At the GGA-PBEsol level, MoPtAl₂ [P4/mmm, tetragonal] ((001) biaxial strain, ε = -1%) shows a min. optical phonon freq. at Γ (imag. as negative) of 112.0 cm-1.

According to r²SCAN, Ga₆AsSb₅ [Pmm2, orthorhombic] (remark: without LO-TO splitting) has a highest Γ-point phonon frequency of 246 cm-1.

At the GGA-PBEsol level, InGaZnO4 [R3m] (+1% biaxial strain in the (10-10) plane, other dimensions held) shows a total energy per atom referenced to zero strain of 2.002 meV atom⁻¹ and a half-trace of the in-plane stress tensor (compression negative) of 3.664 GPa.

According to GGA-PBEsol, ordered Sc₀.₂In₀.₈N [I4/m, tetragonal] has a formation energy from the elements of -0.24 eV atom⁻¹.

According to r²SCAN, Hf₂CN [Pmma, orthorhombic] has an electrical resistivity at 300 K of 39.4 micro-ohm cm.

According to HSE, AuAgCl₆ [R3̄, rhombohedral] has a cell length a of 6.386 Å, a c lattice constant of 17.21 Å, a ρ of 4.241 g/cc, a nearest-neighbor distance averaged over all atoms of 2.387 Å, a distance from silver to the closest atom in its first coordination shell of 2.728 Å and a longest Ag–X distance (X = first-shell neighbor) of 2.728 Å.

At the r²SCAN level, SrSnO3 [Cmcm] shows a mean atomic volume of 13.2 Å³/atom. Experimentally, SrSnO3 (Pnma) has a volume of 13.13 Å³/atom (diffraction).

At the GGA-PBEsol level, Zn2Hg4TeSe5 [Cm] shows a θD^el of 169.8 K.

According to HSE, Ti₂ZnN [C2/m, monoclinic] has a theoretical energy band gap of 0.00 eV.

According to PBE0, ordered In₀.₂₅Al₀.₇₅Sb [P3m1, trigonal] ((112̄0) biaxial strain, ε = +2%) has a mean atomic volume of 31.5 Å³/atom.

According to GGA-PBEsol, NaLiTlSb [R3m, rhombohedral] (remark: doubtful: it relaxed to a cell whose proportions differ from the given one's by over 8%; without LO-TO splitting) has a highest Γ-point phonon frequency of 354 cm-1.

According to GGA-PBEsol, MgTl2SnS4 [I-42m] has a formation energy from the elements of -0.65 eV atom⁻¹.

At the HISS level, TiSnS2Se2 [Pm] (at 6 GPa) shows a DOS within ~0.2 eV of EF of 0.057 states/eV per atom.

According to r2SCAN-L, NaAgPtF₆ [P312, trigonal] has a mean atomic volume of 14.8 Å³/atom.

According to optB88-vdW, MgO2 [Pa-3] (-1.5% biaxial strain in the (001) plane, other dimensions held) has a theoretical direct gap Eg,dir of 3.941 eV. Measurements on MgO2 (Pa-3) find an optical gap of 4.41 eV (nanostructure, UV-Vis absorption).

At the GGA-PBEsol level, HfRh₂Ga [I4/mmm, tetragonal] shows an ab-plane ρ × λ of 90.22 10⁻¹⁶ Ω m², a ρλ figure of merit for c-axis transport of 5.775 10⁻¹⁶ Ω m², an isotropic Poisson ratio (VRH) of 0.336, a longitudinal sound speed in the polycrystalline material of 4.994 km/s, an aggregate shear-wave velocity VS of 2.485 km/s and a θD^el of 336.1 K.

At the r2SCAN+D3(BJ)-ATM level, RbLiMgSe₂ [I4̄m2, tetragonal] shows a theoretical energy band gap of 3.29 eV.

At the r²SCAN level, ZrIr2Li [P4/mmm] (on the lattice of ZrIr2Zn) shows a phonon-limited basal-plane resistivity at 300 K of 18.77 micro-ohm cm, a 300 K lattice-scattering resistivity along c of 41.17 micro-ohm cm, an e-ph coupling constant of 0.632 and an average distance an electron travels between collisions at 300 K of 6.391 nm.

According to vdW-DF3-opt2, h-BN [P6₃/mmc, hexagonal] (shear strain of +1.5% between the [11̄00] and [0001] directions) has a min. optical phonon freq. at Γ (imag. as negative) of 51.60 cm-1.

According to PET-OMAD-S+D3(BJ) (machine-learned potential), MgTiRhIn [F4̄3m, cubic] (remark: without LO-TO splitting) has a highest Γ-point phonon frequency of 327 cm-1.

According to GGA-PBEsol, Ga₂AsBi [I4̄2d, tetragonal] has a VRH shear modulus G of 29.83 GPa, an E_VRH of 75.38 GPa, an elastic stiffness constant C11 of 81.48 GPa, an elastic stiffness constant C12 of 38.38 GPa, an elastic stiffness constant C13 of 39.75 GPa and an elastic stiffness constant C33 of 79.81 GPa.

At the WC level, GaAlInBP4 [Pm] (remark: doubtful: it includes the strain energy of another functional's geometry) shows a formation energy from the elements of -0.19 eV atom⁻¹.

At the r²SCAN level, HfAuCd₂ [F4̄3m, cubic] (remark: without LO-TO splitting) shows a highest Γ-point phonon frequency of 140 cm-1.

According to GGA-PBEsol, MgCd2Sn [P4/mmm] has a mean atomic volume of 22.1 Å³/atom.